Calculated properties

With r2SCAN meta-GGA, we obtain for C40 VSi2 a pressure coefficient of the highest-frequency mode of 3.3 cm-1/GPa, a γi of the highest-frequency mode of 1.43, a minimum Grüneisen coefficient of vibrational modes with wavenumbers of at least 50 cm-1 of -0.2 and a bulk modulus of elasticity of 187 GPa. In experiments on it, the bulk modulus is 167.2 GPa (single crystal, Hill average of measured single-crystal elastic constants).
Calculations on barium sulfide (Ba2S3) in I4_1md, tetragonal with r²SCAN+rVV10 yield a pressure coefficient of the highest-frequency mode of -0.6 cm-1/GPa, a γi of the highest-frequency mode of -0.05, a minimum Grüneisen coefficient of vibrational modes with wavenumbers of at least 50 cm-1 of -0.05 and a bulk modulus of elasticity of 38 GPa.
Calculations on sodium lanthanum selenide (NaLaSe2) in R-3m, rhombohedral with r²SCAN+rVV10 yield a pressure coefficient of the highest-frequency mode of 4.4 cm-1/GPa, a γi of the highest-frequency mode of 0.88, a minimum Grüneisen coefficient of vibrational modes with wavenumbers of at least 50 cm-1 of 0.88 and a bulk modulus of elasticity of 37 GPa.
With r2SCAN meta-GGA, we obtain for Ba3In(BO3)3 in R-3 a pressure coefficient of the highest-frequency mode of 5.0 cm-1/GPa, a γi of the highest-frequency mode of 0.33, a minimum Grüneisen coefficient of vibrational modes with wavenumbers of at least 50 cm-1 of -0.06 and a bulk modulus of elasticity of 85 GPa.
Calculations on the W-Rh compound WRh3 in P6_3/mmc, hexagonal with r2SCAN meta-GGA yield a pressure coefficient of the highest-frequency mode of 1.9 cm-1/GPa, a γi of the highest-frequency mode of 2.43, a minimum Grüneisen coefficient of vibrational modes with wavenumbers of at least 50 cm-1 of 1.5 and a bulk modulus of elasticity of 311 GPa.
With r2SCAN meta-GGA, we obtain for tungsten molybdenum oxide (WMoO6) in Amm2, orthorhombic a pressure coefficient of the highest-frequency mode of 6.2 cm-1/GPa, a γi of the highest-frequency mode of 0.77 and a bulk modulus of elasticity of 122 GPa.
Calculations on cubic perovskite BaNbO3 with r2SCAN meta-GGA yield a pressure coefficient of the highest-frequency mode of 7.4 cm-1/GPa, a γi of the highest-frequency mode of 2.60, a minimum Grüneisen coefficient of vibrational modes with wavenumbers of at least 50 cm-1 of 0.61 and a bulk modulus of elasticity of 184 GPa.
Calculations on calcium phosphide (CaP3) in P-1, triclinic with r2SCAN meta-GGA yield a pressure coefficient of the highest-frequency mode of 4.4 cm-1/GPa, a γi of the highest-frequency mode of 0.51, a minimum Grüneisen coefficient of vibrational modes with wavenumbers of at least 50 cm-1 of -0.5 and a bulk modulus of elasticity of 54 GPa.
With r2SCAN meta-GGA, we obtain for L12 PdCu3 in Pm-3m a pressure coefficient of the highest-frequency mode of 3.5 cm-1/GPa, a γi of the highest-frequency mode of 2.41, a minimum Grüneisen coefficient of vibrational modes with wavenumbers of at least 50 cm-1 of 2.1 and a bulk modulus of elasticity of 169 GPa.
Calculations on BiNi2BP2O10 in P21/m with r²SCAN+U yield a pressure coefficient of the highest-frequency mode of 3.9 cm-1/GPa, a γi of the highest-frequency mode of 0.40, a minimum Grüneisen coefficient of vibrational modes with wavenumbers of at least 50 cm-1 of -0.1 and a bulk modulus of elasticity of 121 GPa.
Calculations on Na3WO4F in Pnma, orthorhombic with r2SCAN meta-GGA yield a pressure coefficient of the highest-frequency mode of 6.6 cm-1/GPa, a γi of the highest-frequency mode of 0.26, a minimum Grüneisen coefficient of vibrational modes with wavenumbers of at least 50 cm-1 of -3.7 and a bulk modulus of elasticity of 37 GPa.
Calculations on BaMg2P2 in P-3m1 with r²SCAN+rVV10 yield a pressure coefficient of the highest-frequency mode of 4.8 cm-1/GPa, a γi of the highest-frequency mode of 0.86, a minimum Grüneisen coefficient of vibrational modes with wavenumbers of at least 50 cm-1 of 0.8 and a bulk modulus of elasticity of 56 GPa.